DFT results

Y2Ca2RbCsTe6 in C2/m, 2/2 SL / DFT-PBE / reciprocal of the direction-averaged inverse hole effective mass: 0.938 mₑ
calcium chloride (CaCl2) in Fm-3m / PW91 / atomic volume: 25.4 A^3/atom; vs experiment: CaCl2 (Pnnm): volume 28.09 Å³/atom (diffraction)
Al2TeSe, free-standing 2D crystal / HSE06@PBE (remark: doubtful) / ionization potential (IP): 5.56 eV
V2WTiO8 in P2, 1/1 SL / DFT-r2SCAN / enthalpy of formation: -2.75 eV per atom